First-principles data

rigid-ion Morse (force field) run on tetragonal perovskite barium metatitanate, under uniaxial strain of +2% in the [100] direction (remark: doubtful) finished: energy difference ΔE with respect to the unstrained lattice = 1.991 meV atom⁻¹, uniaxial stress σ (positive in tension) = 2.441 GPa
r2SCAN+rVV10 run on 1T-TiSe2 (P-3m1), +1.6% biaxial strain in the (0001) plane finished: DOS within ~0.2 eV of EF = 0.171 states/eV per atom, average electron speed at the Fermi level = 2.944 10⁵ m/s, energy difference ΔE with respect to the unstrained lattice = 4.611 meV atom⁻¹, average in-plane stress (tensile positive) = 2.075 GPa
PBE+D3(BJ) run on Hf2SSe3 (P3m1), +2.4% uniaxial strain along [11-20] finished: average volume per atom = 23.9 Å3/atom
DFT (PBEsol) run on zinc tungsten nitride (Zn3WN4) (Pmc2_1, no. 26) finished: average volume per atom = 12.4 Å3/atom
DFT (LDA) run on RbSn2PCl6 (P4/mmm, no. 123) (remark: doubtful: it includes the strain energy of another functional's geometry) finished: E_form = -0.72 eV/atom
rSCAN run on Cd2AsCl, two-dimensional structure (remark: doubtful) finished: ionisation energy = 4.54 eV
DFT (PBEsol) run on elemental iron (I4/mmm, no. 139) finished: average volume per atom = 10.2 Å3/atom; vs experiment: Fe (Im-3m): volume = 11.78 Å³/atom (298 K, diffraction)
PBE+D3(BJ) run on hexagonal lanthanum sesquioxide, (0001) biaxial strain, ε = +0.75% finished: energy difference ΔE with respect to the unstrained lattice = 1.307 meV atom⁻¹, average in-plane stress (tensile positive) = 1.677 GPa
DFT (PBEsol) run on LiPSe2 (Cm, no. 8) (remark: without LO-TO splitting) finished: highest phonon wavenumber at q = 0 (without LO–TO splitting) = 392 cm^-1
DFT (PBEsol) run on gallium aluminum antimonide (GaAl2Sb3) (I-4m2, no. 119), under uniaxial strain of -1% in the [001] direction finished: average volume per atom = 29.0 Å3/atom
DFT (PBE) run on lanthanum bismuth iron oxide (LaBiFe2O6) (R3, no. 146) finished: average volume per atom = 12.6 Å3/atom
DFT (PBEsol) run on Pt3Cd3Sn2 intermetallic (Pmm2, no. 25) finished: average volume per atom = 19.2 Å3/atom
PET-MAD-S 1.6 (machine-learned potential) run on Cd2SSe (P3m1, no. 156), P3m1-ordered, unlike-pair fraction 50% finished: average volume per atom = 27.0 Å3/atom
DFT (PBE) run on FeCl2 (P42/mnm), -0.8% biaxial strain in the (001) plane (remark: not the ground state) finished: cell length a = 5.898 angstrom, c-axis length = 3.603 angstrom, ρ = 3.359 g/cm3, average nearest-neighbor distance ⟨dNN⟩ = 2.448 angstrom, shortest bond length from Cl to its first coordination sphere = 2.448 angstrom, distance from chlorine to the furthest atom in its first coordination sphere = 2.513 angstrom; vs experiment: unstrained FeCl2 (lawrencite, R-3m): density = 3.16 g/cm³ (specific gravity)
DFT (PBEsol) run on FeNiZnSn intermetallic (P4mm, no. 99) (remark: doubtful: it includes the strain energy of another functional's geometry) finished: E_form = 0.07 eV/atom
DFT (PBEsol) run on GeSiN2O (Cm, no. 8) finished: E_form = -1.14 eV/atom
DFT (PBEsol) run on In4PAsSb2 (P3m1, no. 156) (remark: doubtful) finished: elastic stiffness constant C44 = 18.43 GPa, Poisson's ratio νH in the Hill approximation = 0.346, empirically estimated Vickers hardness = 2.556 GPa, polycrystalline longitudinal sound velocity = 3.623 km/s, transverse elastic wave velocity in the polycrystal = 1.757 km/s, elastic-constant Debye temperature TD = 187.9 K
DFT (PBE) run on Li2GeO3 (Cmc21) finished: cell length a = 9.692 angstrom, b lattice parameter = 5.527 angstrom, c-axis length = 4.931 angstrom, ρ = 3.382 g/cm3, average nearest-neighbor distance ⟨dNN⟩ = 1.826 angstrom, shortest bond length from O to its first coordination sphere = 1.737 angstrom; vs experiment: a = 9.634, b = 5.481, c = 4.843 Å (diffraction, on the paper's own axes), density = 3.53 g/cm³ (orthorhombic)
DFT (r2SCAN) run on tungsten vanadium sulfide (WVS4), two-dimensional structure finished: DOS within ~0.2 eV of EF = 0.450 states/eV per atom
DFT (LDA) run on cubic lead(II) titanate (Pm-3m, no. 221) finished: ρ = 8.553 g/cm3, average nearest-neighbor distance ⟨dNN⟩ = 2.106 angstrom, cell length a = 3.889 angstrom, mean distance d_avg of the 6 nearest atoms from the Ti site = 1.945 angstrom; vs experiment: a = 3.97 Å (cubic); PbTiO3 (P4mm): density = 7.78 g/cm³ (ceramic)
DFT (LDA) run on hafnium zirconate (Pc, no. 7), under uniaxial strain of -2% in the [010] direction finished: average volume per atom = 10.8 Å3/atom
DFT (PBE) run on MoSeTe, two-dimensional structure (remark: doubtful) finished: ionisation energy = 4.13 eV
DFT (PBE) run on AuCuSn2 intermetallic (P-6m2, no. 187), (0001) biaxial strain, ε = +0.8% finished: average volume per atom = 21.8 Å3/atom
rVV10 run on GeBiSbS4 (R3m, no. 160) finished: ρ = 5.078 g/cm3, average nearest-neighbor distance ⟨dNN⟩ = 2.721 angstrom, cell length a = 3.972 angstrom, c-axis length = 38.16 angstrom, average distance from the S site to the atoms in its nearest-neighbour shell = 2.866 angstrom